Computed values

monoclinic O2PbZn [P21/m], (010) slab, 9.2 Å thick layer by HSE06+D3(BJ) (remark: doubtful: the cells may differ in a second way, such as a distortion that only some of them made, so their differences needn't come from the stated change) => EA 2.4 eV
cubic plumbous fluoride (PbF2) [Fm-3m], (111) slab, 10.2 Å thick layer by optB88-vdW (remark: doubtful: the cell isn't fully relaxed) => EA 2.5 eV
monoclinic B4N3P [Cm], (010) slab, 4.1 Å thick layer by DFT (PBEsol) => EA 4.6 eV
zinc telluride (ZnTe), (110) slab, 6.6 Å thick layer by r²SCAN+D4 => EA 3.6 eV [measured: ZnTe (F-43m): electron affinity 3.53 eV]
CdHgZnS3 [P3m1], (11-20) surface, 6.0 Å film by HSE06@PBE => EA 4.0 eV
MgZnO2 [R-3m], (11-20) surface, 7.4 Å film by HSE06@PBE => EA 3.3 eV
TaWN2 [P3m1], (11-20) surface, 6.1 Å film by DFT (PBEsol) => EA 3.9 eV
LiBiO3 [R-3c], (11-20) surface, 10.9 Å film by HSE06@PBE => EA 7.6 eV
CdI2-type stannic selenide, 2D slab, 4 monolayers by HSE03 => EA 5.2 eV [measured: SnSe2 (P-3m1): electron affinity 5.18 eV (n-type)]
Pb5S4Te [R-3m], (11-20) surface, 8.6 Å film by optB86b-vdW => EA 3.6 eV
MoS4W, 2D slab by PBE0 => EA 3.7 eV
tetragonal strontium iron arsenide (SrFe2As2) [I4/mmm], (100) slab, 4.0 Å thick layer by DFT (PBE) (remark: doubtful) => EA 4.3 eV
trigonal As2GaIn [P3m1], (11-20) slab, 8.3 Å thick layer by DFT (LDA) => EA 4.2 eV
tetragonal Al5As3P2 [I-4m2], (100) slab, 4.0 Å thick layer by DFT (PBEsol) => EA 3.8 eV
rhombohedral sodium metaniobate [R3c], (11-20) slab, 8.1 Å thick layer by DFT (PBE) => EA 4.3 eV
orthorhombic zinc germanium dinitride [Pna21], (010) slab, 6.5 Å thick layer by HSE06@PBE => EA 4.1 eV
orthorhombic GeSc2SeTe3 [Imm2], (010) slab, 5.8 Å thick layer by DFT (LDA) => EA 4.4 eV
tetragonal bismuth oxyselenide (Bi2O2Se) [I4/mmm], (101) slab, 7.4 Å thick layer by DFT (LDA) => EA 3.3 eV
RbO [Immm], (010) surface, 11.9 Å film by DFT (r2SCAN) => EA 1.0 eV
phenacite-type trigermanium tetranitride, (0001) slab, 4.7 Å thick layer by DFT (r2SCAN) => EA 5.7 eV
CsRbPtCl6 [F-43m], (110) surface, 11.0 Å film by DFT (PBE) => EA 4.9 eV
magnesium metagermanate ilmenite, (0001) slab, 4.6 Å thick layer by DFT (LDA) => EA 1.6 eV
B2NP, (11-20)-cut slab, with a thickness of about 7 Å, orientation given in the ordered crystal's own axes by r²SCAN+D4 => EA 4.7 eV
monoclinic palladium(II) selenite (PdSeO3) [P21/m], 2D slab, 2 monolayers by rev-vdW-DF2 => EA 4.3 eV
BiSbTe3, V_Te⁰ center (next to 1 Bi and 2 Sb) in a sheet, supercell size: 20 atoms by DFT (PBEsol) (remark: doubtful) => EA 4.4 eV
silicon(IV) oxide (SiO2), (110)-cut slab, around 12 angstroms thick, outermost oxygen swapped out for selenium by DFT (r2SCAN) => EA 3.7 eV
orthorhombic AsCd [Pbca], (001) slab, 12.3 Å thick layer by DFT (LDA) => EA 4.3 eV
α-germanium(II) telluride, (11-20) slab, 12.5 Å thick layer by RPBE => EA 3.7 eV [measured: GeTe (R3m): electron affinity 4.2 eV (2e+20 carriers per cm³, from Al-Al2O3-GeTe junction, tunnelling)]
hexagonal BaNaP [P-62m], (10-10) slab, 20.4 Å thick layer by DFT (PBEsol) => EA 1.8 eV
monoclinic MoSe4W [C2/m], 2D slab, 2 monolayers by DFT (LDA) => EA 4.2 eV
rhombohedral BiSbSe3 [R3m], 2D slab, 2 monolayers by HSEsol (remark: doubtful) => EA 5.0 eV
orthorhombic silver(I) nitrite (AgNO2) [Imm2], 2D slab, 3 monolayers by rVV10 => EA 5.8 eV